DFT results

tetragonal Y<sub>2</sub>CoNi<sub>4</sub>Si<sub>3</sub> (space group P-4m2), at p = 4 GPa by PBEsol+DMFT → theoretical bandgap 0.00 eV
triclinic C<sub>4</sub>H<sub>5</sub>N<sub>3</sub>Se<sub>5</sub> (space group P-1) by TM (remark: doubtful: it includes the strain energy of another functional's geometry) → E<sub>form</sub> 0.18 eV/atom
monoclinic CdClI (space group P2<sub>1</sub>/m) by GLLB-SC (remark: doubtful) → m<sub>h</sub>* (harmonic average over directions) 0.785 m₀
TiTa2W4 (space group C2/m) by EAM (force field) → compression modulus 233 GPa
rhombohedral Ba<sub>2</sub>CdB<sub>2</sub>O<sub>6</sub> (space group R-3m) by DFT-PBEsol → E<sub>form</sub> -2.54 eV/atom
KNbO3 (space group Pm-3m) by DFT-HSE06 → theoretical bandgap 2.86 eV
rhombohedral Si<sub>7</sub>Ge<sub>2</sub>Sn<sub>5</sub> (space group R3m), (10-10) in-plane biaxial strain of -0.8% by DFT-PBEsol → energy relative to the unstrained structure 1.459 meV/atom, average in-plane stress (tensile positive) -1.097 GPa
rhombohedral AgAu<sub>3</sub>Al<sub>4</sub>O<sub>8</sub> (space group R-3m) by BLYP+D3(BJ) → lowest ω<sub>opt</sub>(Γ) (< 0 if imaginary) 84.65 cm⁻¹
orthorhombic Ta<sub>2</sub>RuPt (space group Cmmm), uniaxial strain ε = +0.8% along [001] by DFT-r2SCAN → lattice parameter a 7.552 Å, lattice constant b 8.098 Å, lattice parameter c 4.206 Å, ρ 16.99 g/cc, mean distance to the closest neighbouring atom 2.731 Å, shortest bond length from Pt to its first coordination sphere 2.768 Å
tetragonal Y<sub>2</sub>TaNbSn<sub>2</sub> (space group P-4m2), +1.5% shear deformation between [110] and [001] by DFT-r2SCAN → mean distance to the closest neighbouring atom 2.973 Å, shortest bond length from Ta to its first coordination sphere 2.929 Å, longest Ta bond length in the first coordination shell 2.989 Å
SnSiN2 (space group Ima2), at 10 GPa by evGW0@PBEsol → theoretical minimum direct band gap 1.911 eV
rhombohedral Hg<sub>4</sub>ZnSe<sub>2</sub>Te<sub>3</sub> (space group R3m) by DFT-r2SCAN → E<sub>form</sub> -0.26 eV/atom
C3H6N2S (space group P21/c), at 1 GPa by HISS (remark: doubtful: the cells may differ in a second way, such as a distortion that only some of them made, so their differences needn't come from the stated change) → theoretical bandgap 5.38 eV
tetragonal NaHg<sub>2</sub>AlS<sub>4</sub> (space group I-42m) by mTASK → electron band mass 0.23 m₀
cubic ZrCu<sub>3</sub>S<sub>4</sub> (space group P-43m), in the ZrAg<sub>3</sub>S<sub>4</sub> lattice by DFT-r2SCAN → mean distance to the closest neighbouring atom 2.459 Å, average Cu-site bond length (4 nearest neighbors) 2.568 Å
trigonal Nb<sub>2</sub>Sn<sub>2</sub>S<sub>7</sub>Se (space group P3m1) by TM → density of electronic states g(E) within roughly 0.4 eV on either side of the Fermi level 0.334 states/eV per atom
Ca2SnO4 (space group I4/mmm) by MGGAC → theoretical minimum direct band gap 4.635 eV [measured: Ca2SnO4 (Pbam): band gap = 5.05 eV]
trigonal Zn<sub>3</sub>Hg<sub>3</sub>S<sub>4</sub>Te<sub>2</sub> (space group P3m1) by DFT-PBEsol → volume 25.0 A^3/atom
rhombohedral La<sub>3</sub>Co<sub>7</sub>Pd<sub>2</sub> (space group R-3m) by DFT-PBEsol → elastic stiffness c13 90.55 GPa, elastic stiffness c33 169.0 GPa, elastic stiffness c44 7.66 GPa, maximum atom-resolved spin moment 1.219 μ_B, isotropic Poisson ratio (VRH) 0.434, v<sub>L</sub> (polycrystal) 3.991 km s⁻¹
tetragonal CsAuSe<sub>2</sub> (space group P4/mbm), at p = 1 GPa by DFT-HSE06 → theoretical minimum direct band gap 2.158 eV, m<sub>h</sub>* (harmonic average over directions) 1.046 m₀
chalcostibite copper antimony disulphide by DFT-HSE06 → lattice parameter a 6.058 Å, lattice constant b 3.802 Å, lattice parameter c 14.56 Å, ρ 4.941 g/cc, mean distance to the closest neighbouring atom 2.349 Å, shortest bond length from Sb to its first coordination sphere 2.427 Å [measured: a = 6.018, b = 3.796, c = 14.495 Å (diffraction, on the paper's own axes), density = 4.98 g/cm³ (orthorhombic)]
trigonal Fr<sub>3</sub>HBr<sub>2</sub> (space group P-3m1) by r²SCAN+SOC → E<sub>form</sub> -1.41 eV/atom
K2Li4UO6 (space group P-3m1) by GAM → E<sub>form</sub> -1.89 eV/atom
orthorhombic MgSi<sub>2</sub>O<sub>5</sub> (space group Cmcm) by DFT-r2SCAN → m<sub>h</sub>* (harmonic average over directions) 2.769 m₀
tetragonal Mn<sub>2</sub>GeSe<sub>4</sub> (space group I-42m), uniaxial strain ε = -2.4% along [001] by HSE12s → theoretical bandgap 2.13 eV
monoclinic Sr<sub>2</sub>Bi<sub>2</sub>O<sub>2</sub>Se<sub>3</sub> (space group C2/m), at p = 6 GPa by DFT-HSE06 → volume 22.2 A^3/atom [measured: Sr2Bi2O2Se3 (P21/c) at ambient pressure: volume = 24.33 Å³/atom (295 K, diffraction)]
orthorhombic MgCd<sub>3</sub>SeTe<sub>3</sub> (space group Amm2) by r²SCANh → theoretical minimum direct band gap 1.662 eV
hexagonal MgAuB<sub>4</sub> (space group P6/mmm) by DFT-PBEsol → E<sub>form</sub> 0.25 eV/atom
In2Ga2AsSb3 (space group R-3m), -1.5% uniaxial strain along [0001] by DFT (LDA) (remark: doubtful) → density of electronic states g(E) within roughly 0.2 eV on either side of the Fermi level 0.595 states/eV per atom
orthorhombic Ba<sub>2</sub>Ti<sub>2</sub>O<sub>5</sub> (space group Pmmm) by DFT-r2SCAN (remark: doubtful) → degree of spin polarisation around E<sub>F</sub> 46.94 %
orthorhombic SnIn<sub>2</sub>GeP<sub>4</sub> (space group Fmm2), (001) in-plane biaxial strain of -1.5% by DFT-HSE06 → density of electronic states g(E) within roughly 0.2 eV on either side of the Fermi level 0.070 states/eV per atom
KAgH3 (space group I4/mmm) by RPA@r²SCAN → E<sub>form</sub> 0.07 eV/atom